Simulation summary

Formula	Symmetry	System	Theory	Remark	Result	experimental value
MgCdSc4Se8	F-43m	-	PET-OMat-S (machine-learned potential)	without LO-TO splitting	top zone-centre optical mode 284 cm^-1	-
BaSrHf2O6	P4/mmm	(110) in-plane biaxial strain of +1.5%	PBEsol	doubtful	hole effective mass (harmonic mean over directions) 1.211 m0	-
NbTiSi4	F222	-	PBE	-	electronic density of states near the Fermi level (within about 0.2 eV) 0.262 states/eV per atom	-
W3TaSe6Te2	P-6m2	-	r2SCAN	-	electronic density of states near the Fermi level (within about 0.4 eV) 0.219 states/eV per atom	-
SnReSe4	P3m1	cell parameters taken from SnReS4	rev-vdW-DF2	-	net magnetization 0.14 μB per atom	-
HfSiO4 (hafnium silicate)	I4_1md	-	PBEsol	-	mean atomic volume 10.1 Å³ per atom	HfSiO4 (I41/amd): volume 10.73 Å³/atom (diffraction)
BeAl	P-6m2	-	revPBE	-	ΔEf 0.31 eV atom⁻¹	-
Li2ZnAl	Fm-3m	-	PBE	-	electronic density of states near the Fermi level (within about 0.2 eV) 0.279 states/eV per atom; arithmetic mean of the Voigt and Reuss shear moduli 21.58 GPa; Hill Young's modulus EH 54.71 GPa; second-order elastic constant C11 43.75 GPa; second-order elastic constant C12 37.04 GPa; second-order elastic constant C44 56.84 GPa	-